Computed values

Formula  Symmetry  Method  Result  experimental value
cubic Au₄Bi₃Sb  Pm3̄m, no. 221  r2SCAN+rVV10  zz component of the Bi electric-field-gradient tensor in its principal axis system 2.29 ×10²¹ V/m²; asymmetry parameter of the electric field gradient at Bi 0.00; unsigned quadrupole coupling constant (QCC) of Bi 23.3 MHz; highest nuclear quadrupole resonance frequency of bismuth 3.89 MHz; zz component of the Sb electric-field-gradient tensor in its principal axis system 0.00 ×10²¹ V/m²  -
tetragonal Tb₅Ga₃  I4/mcm, no. 140  DFT (r2SCAN)  worst-axis ρ_0λ 64.1 ×10⁻¹⁶ Ω m²; spin polarisation of the current -19 %  -
tetragonal MnPt₃  I4/mmm, no. 139  DFT (r2SCAN)  worst-axis ρ_0λ 57.1 ×10⁻¹⁶ Ω m²  -
monoclinic Sr₂Ca₃Pd₄  P2₁/c, no. 14  DFT (r2SCAN)  Pd 4d PDOS per atom integrated over occupied states 9.7; normalized first moment of the occupied Pd 4d projected density of states about E_F -2.70 eV  -
monoclinic Ca₂BiFeO₆  C2/m, no. 12  r2SCAN+U  bandgap pressure coefficient α_P 5.9 meV/GPa; calculated V(dE_g/dV) -0.89 eV; calculated rate of change of the minimum vertical gap with the natural logarithm of volume -3.23 eV; logarithmic volume derivative of the magnetic moment 0.02; bulk modulus 150 GPa  -
tetragonal La₂Cu₂O₅  P4₂/m, no. 84  r2SCAN+U  asymptotic Curie temperature -107 K  -
hexagonal Pr₃TiSb₅  P6₃/mcm, no. 193  r2SCAN+rVV10  Re(ε) at 633 nm 5.5; imaginary relative permittivity (2nk) at 633 nm 22  -
η-Ti3N2  R-3m  DFT (r2SCAN)  D(E_F) 0.35 per eV per atom  -
monoclinic Ti₄Cr₂Ge₃C₃  C2/c, no. 15  DFT (r2SCAN)  ΔE_f -0.59 eV atom⁻¹  -
monoclinic K₂V₃Br₈  C2/m, no. 12  r2SCAN+U+rVV10  asymptotic Curie temperature -5.2 K  -
tetragonal Nb₄Ir₅Zn  P4/mmm, no. 123  DFT (r2SCAN)  worst-axis ρ_0λ 13.7 ×10⁻¹⁶ Ω m²  -
rhombohedral Ba₂Cu₂PtO₆  R3̄m, no. 166  DFT (r2SCAN)  mean atomic volume 14.4 Å^3/atom  -
tetragonal ScRhCu₂  I4/mmm, no. 139  DFT (r2SCAN)  C_abs/V of a small sphere in water (400–700 nm) 9.7 μm²/μm³; C_abs/V of a small sphere in water (700–1350 nm) 5.8 μm²/μm³  -
monoclinic BiGaGeO₅  C2/c, no. 15  DFT (r2SCAN)  unsigned quadrupole coupling constant (QCC) of Ga 46.9 MHz; highest nuclear quadrupole resonance frequency of gallium 24.6 MHz; zz component of the Ge electric-field-gradient tensor in its principal axis system -4.31 ×10²¹ V/m²; asymmetry parameter of the electric field gradient at Ge 0.98; unsigned quadrupole coupling constant (QCC) of Ge 20.4 MHz; highest nuclear quadrupole resonance frequency of germanium 3.12 MHz  -
monoclinic RhIr₂Sn₄  C2/m, no. 12  DFT (r2SCAN)  average imaginary part of the interband relative permittivity (800–2500 nm) 23  -
orthorhombic AcAg₂BSe₄  I222, no. 23  DFT (r2SCAN)  Ag 4d PDOS per atom integrated over occupied states 9.8; silver 4d band centre (filled states only, valence band top at zero) -4.85 eV; Ac 6d PDOS per atom integrated over occupied states 1.8; Ac 5f PDOS per atom integrated over occupied states 0.4; actinium 5f band centre (filled states only, valence band top at zero) -3.51 eV; B 2p PDOS per atom integrated over occupied states 2.3  -
MnPd5Cu6  Immm  DFT (r2SCAN)  largest sphere-integrated spin magnetisation 4.12 μ_B  -
TiTa3W4  Immm  DFT (r2SCAN)  ΔE_f -0.03 eV atom⁻¹  -
monoclinic Cu₃Co(PO₄)₄  Pm, no. 6  hybrid DFT (HSE06)  maximum absolute local magnetic moment on Co (atomic-sphere integration) 3.08 μ_B; maximum absolute local magnetic moment on O (atomic-sphere integration) 0.12 μ_B  -
hexagonal Ta₇Ir₆B₈  P6/m, no. 175  DFT (r2SCAN)  ⟨V_Bader⟩(Ta) 11.7 Å^3; ⟨V_Bader⟩(Ir) 16.8 Å^3; ⟨V_Bader⟩(B) 8.4 Å^3  -
Ba7In4Ge9  Fmm2  DFT (r2SCAN)  Ge 4s PDOS per atom integrated over occupied states 1.5; normalized first moment of the occupied Ge 4s projected density of states about E_F -8.16 eV; Ge 4p PDOS per atom integrated over occupied states 3.3; normalized first moment of the occupied Ge 4p projected density of states about E_F -2.28 eV  -
Ti5Ru4In  P4/mmm  DFT (r2SCAN)  nearest-neighbour bond length d(Ti–Ru) 2.64 angstrom; nearest-neighbour bond length d(Ti–In) 2.97 angstrom  -
orthorhombic Pb₂As₃O₆Cl  Pnma, no. 62  r2SCAN+rVV10  mean atomic volume 17.5 Å^3/atom  volume 17.87 Å³/atom (diffraction)
ZnCoF6  R-3  r2SCAN+U  second-order elastic constant C15 -7.9 GPa  -
cubic La₂AgIn  Fm3̄m, no. 225  DFT (r2SCAN)  free-carrier plasma frequency 2.65 eV; √⟨v_F²⟩ 3.16 ×10⁵ m/s; ρ·λ 27.1 ×10⁻¹⁶ Ω m²; spin polarisation of the current -20 %  -
triclinic C₃₈H₁₂F₁₀N₄  P1̄, no. 2  r2SCAN+rVV10  m_e* 2.10 m_0  -
monoclinic PbBi₂O₄  C2/m, no. 12  r2SCAN+rVV10 shifted to the HSE06 gap  long-wavelength refractive index 2.38; optical dielectric constant 5.68; real part of the complex refractive index at 589 nm 2.52; double refraction at long wavelengths 0.132; 589 nm birefringence 0.169; Abbe number V_d 13  -
monoclinic Li₅MgAu₆  P2/m, no. 10  DFT (r2SCAN)  interband part of Im ε(ω) at a photon energy of 0.5 eV 55; interband part of Im ε(ω) at a photon energy of 0.75 eV 27; interband part of Im ε(ω) at a photon energy of 1 eV 24; interband part of Im ε(ω) at a photon energy of 1.25 eV 25; interband part of Im ε(ω) at a photon energy of 1.5 eV 24; interband part of Im ε(ω) at a photon energy of 2 eV 15  -
orthorhombic MgCd₂O₃  Cmc2₁, no. 36  DFT (r2SCAN)  second-order elastic constant C44 30.1 GPa; second-order elastic constant C55 29.2 GPa; second-order elastic constant C66 24.4 GPa  -
cubic Y₂AgHg  Fm3̄m, no. 225  DFT (r2SCAN)  free-carrier plasma frequency 4.38 eV; √⟨v_F²⟩ 4.87 ×10⁵ m/s; ρ·λ 13.7 ×10⁻¹⁶ Ω m²  -
rhombohedral MnPd₆Au₁₂  R3̄, no. 148  DFT (r2SCAN)  unsigned quadrupole coupling constant (QCC) of Pd 43.0 MHz; highest nuclear quadrupole resonance frequency of palladium 12.6 MHz  -
P2S7  P-1  hybrid DFT (HSE06)  calculated lowest direct bandgap 2.83 eV; calculated band gap with SOC 2.73 eV  -